crystal & symmetry & theory & mean atomic volume [Å^3/atom] & lab value \\
\hline
CsCa3O & P4mm & GGA-PBEsol & 42.1 & - \\
monoclinic Cd₆Sb₂Te₄Zn & C2 & r²SCAN+rVV10 & 32.1 & - \\
Föppl-structure Li₂O₂ & - & HSE & 8.0 & volume = 8.37 Å³/atom (diffraction) \\
Fe7CrMo12O48 & R3 & r²SCAN+U & 17.1 & - \\
trigonal K₆Na₆C₂₈H₉ & P3 & r²SCAN+rVV10 & 12.9 & - \\
Cu3O & P-31m & SCAN & 10.6 & - \\
rhombohedral CoK₂O₁₂Te₃ & R3̄m & r²SCAN+U & 13.7 & - \\
Ba4NiO6 & R-3c & r²SCAN+rVV10 & 16.6 & - \\
tetragonal Ga₃NbPt₁₂ & P4/mmm & r²SCAN & 15.1 & - \\
trigonal BaHgNa₂Te₂ & P3̄m1 & r²SCAN+rVV10 & 31.8 & - \\
Zr7RhInSn & P4/mmm & GGA-PBEsol & 20.6 & - \\
triclinic Cs₂Ge₅La₄Se₇Y₂ & P1 & GGA-PBEsol & 30.5 & - \\
triclinic InO₁₂Sn₃Tl₃ & P1̄ & r²SCAN & 12.8 & - \\
orthorhombic IIn & Cmcm & r²SCAN+rVV10 & 36.0 & volume = 37.35 Å³/atom (diffraction) \\
triclinic La₄O₂₈Rb₄ReSbTa₆ & P1 & r²SCANh & 15.2 & - \\
triclinic AsCs₈Mo₃O₁₆ & P1̄ & r²SCAN+U & 23.2 & - \\
monoclinic As₃Mg₂PSi₂ & C2 & r²SCAN & 22.7 & - \\
Na3SbO4 & P2/c & GGA-PBEsol & 12.3 & volume = 12.21 Å³/atom (diffraction) \\
hexagonal Ga₂GeNi₂ & P6₃/mmc & r²SCAN & 14.4 & - \\
tetragonal GaInP₂ & I4̄2d & r²SCAN & 22.9 & - \\
tetragonal AgF₆Ta & P4₂/mcm & r²SCAN & 14.7 & volume = 14.98 Å³/atom (diffraction) \\
rhombohedral Cu₂Mo₂Ni₃O₁₀ & R3̄m & r²SCAN+U & 14.8 & - \\
CuMg31Ti7TaN32 & P1 & r²SCANh & 11.8 & - \\
Y4Bi2O & I4/mmm & r²SCAN+rVV10 & 25.1 & - \\